| compound | space group | system | method | remark | theoretical Eg^dir [eV] | experiment |
|---|---|---|---|---|---|---|
| SnTl2Cl6 | Fm-3m, No. 225 | constrained to the K2SnCl6 lattice | PBE0@PBE | - | 4.542 | - |
| realgar (AsS) | - | - | DFT-LDA | - | 1.676 | - |
| SnSiO4 | Cmmm, No. 65 | (100) biaxial strain, ε = +1.6% | GW (G₀W₀@PBE) | - | 3.323 | - |
| TiZrO4 | Cmmm, No. 65 | +1.6% (100) biaxial strain, out-of-plane dimension fixed | DFT (PBE) | - | 2.219 | unstrained TiZrO4 (alloy, Pbcn): band gap 3.65 eV (diffuse reflectance at room temperature) |
| CaLa2HfO6 | P21/c | - | DFT-LDA | - | 4.441 | - |
| Cu3TaTe4 | P-43m | - | r2SCAN meta-GGA | - | 1.784 | - |
| 2H-ZnS | - | (0001) biaxial strain, ε = +1% | HSE06@PBE | - | 3.173 | unstrained ZnS (2H, P63mc): band gap 3.91 eV (2 K, gap at Gamma) |
| Na2CO3 | C2/m, No. 12 | +3% (001) biaxial strain, out-of-plane dimension fixed | mBJ | - | 7.651 | - |
| NbRbO3 | Pm, No. 6 | constrained to the KNbO3 lattice | HSE06@PBE | doubtful: the cells may differ in a second way, such as a distortion that only some of them made, so their differences needn't come from the stated change | 4.160 | - |
| SiGe3O8 | C2 | +3% uniaxial strain along [100], other dimensions held | r2SCAN meta-GGA | - | 4.556 | - |
| PtSe2 | - | freestanding sheet | GLLB-SC | - | 2.214 | - |
| Ga3AlN4 | P3m1 | - | HSE06 hybrid DFT | - | 3.630 | Ga3AlN4 (alloy, P63mc): band gap 3.95 eV (film, 106 nm, 300 K, spectroscopic ellipsometry) |